Simulation summary

formula	space group	system	functional	remark	result	experimental value
RuRh	R-3m	-	PBE	-	DOS within ~0.4 eV of EF 1.079 states/eV per atom	-
InGa2Al3As4P2	P1	-	PBEsol	-	ρ_calc 4.251 g/cm3; average nearest-neighbour interatomic distance 2.410 Å; lattice parameter along the a axis 6.919 Å; unit-cell edge length b 6.939 Å; unit cell dimension c 6.940 Å; mean P–neighbor distance (4 nearest neighbors) 2.398 Å	-
FeNiB2	Pmn21	(010) surface, slab thickness = 10.4 Å	PBEsol	doubtful	DOS within ~0.2 eV of EF 0.769 states/eV per atom	-
SnSi3	P3m1	(11-20) surface, film thickness: 6.0 Å, termination: H	HSE06	-	computed VBM–CBM gap 2.77 eV	-
InN	F-43m	(110) surface, 5.4 Å film	LDA	-	E_vac − E_CBM 4.96 eV	InN (P63mc): electron affinity = 5.8 eV
HgCdSTe	P-4m2	Ga_Cd, dopant: Ga, 25%	r2SCAN	-	lattice parameter along the a axis 4.408 Å; unit cell dimension c 12.37 Å; average distance from the impurity site to the 4 nearest atoms 2.497 Å; relative change in mean atomic volume -0.824 %	-
PbBrI	R3m	two-dimensional crystal, 3 layers thick	r2SCAN	doubtful	ionization energy 7.08 eV	-
SnGe2SSe2	P3m1	(11-20) surface, 5.9 Å film	PBEsol	-	average nearest-neighbour interatomic distance 2.480 Å; extent of the slab's atomic coordinates along the surface normal 4.010 Å; shortest interatomic distance 2.344 Å	-
Si3Ge5	P-43m	-	PBEsol	-	enthalpy of formation 0.02 eV atom⁻¹	-
TaSnS2Se2	Pm	Sb_Se (next to 2 Sn and 1 Ta), on 1 of 8 sublattice sites	rev-vdW-DF2	-	DOS within ~0.4 eV of EF 0.278 states/eV per atom	-
Ga4Al12SiN15	R3m	-	PBE	-	computed maximum gap around the Fermi energy 1.202 eV; computed highest occupied to lowest unoccupied eigenvalue gap 0.000 eV	-
monoclinic NaOH	-	Cl_O, on 1 of 8 sublattice sites	LDA	-	computed maximum gap around the Fermi energy 2.147 eV; computed highest occupied to lowest unoccupied eigenvalue gap 0.000 eV	-
δ′-NbN	P63/mmc	-	revPBE	-	DOS within ~0.4 eV of EF 0.211 states/eV per atom	-
Al2CS	R3m	(11-20) surface, slab thickness = 3.4 Å	LDA	-	ionization energy 4.83 eV	-
Sr2TiTaO6	P4/mmm	Na_Sr, on 1 of 8 sublattice sites	PBE	-	energy of substitution 1.37 eV	-
hexagonal diamond Si	P63/mmc	(10-10) surface, film thickness: 13.3 Å, termination: H	PBE	-	film thickness t between the outermost non-hydrogen atom centers 11.05 Å; d_min (non-H atoms only) 2.355 Å	-
PbCl2-type BaCl2	-	-	PBEsol	-	enthalpy of formation -2.65 eV atom⁻¹	formation enthalpy = -858.6 kJ/mol (α, 298.15 K, solution calorimetry)
γ-GaSe	R3m	sheet, 3 layers	rVV10	-	ionization energy 5.43 eV	GaSe (P-6m2): ionisation energy = 5.4 eV (ultraviolet photoemission in ultrahigh vacuum)
FeCoB	Fmmm	-	PBEsol	-	DOS within ~0.2 eV of EF 0.816 states/eV per atom; spin polarization ratio near the Fermi energy -19.40 %; largest local magnetic moment (spin contribution) 1.740 μ_B	-
KVH3	Pm-3m	Cr_V, on 1 of 8 sublattice sites	PBE	-	net spin magnetisation per cell 1 μ_B; largest local magnetic moment (spin contribution) 3.584 μ_B	-
In2AlN3	P3m1	C substituting for N (site 6 of 6), 1 in 18	PBE+D3	-	computed maximum gap around the Fermi energy 0.517 eV; computed highest occupied to lowest unoccupied eigenvalue gap 0.000 eV	-
GeSc2Se2Te2	Imm2	(100) surface, 5.6 Å film	PBEsol	-	average nearest-neighbour interatomic distance 2.607 Å; extent of the slab's atomic coordinates along the surface normal 3.982 Å; shortest interatomic distance 2.506 Å	-
ScTaO4	Pc	-	PBEsol	doubtful	mh* (harmonic average over directions) 3.580 mₑ	-
Hf3Zr2TiN6	C2/m	(100) surface, slab thickness = 4.7 Å	MACE-MPA-0 (machine-learned potential)	-	γ_surf 2.56 J/m2	-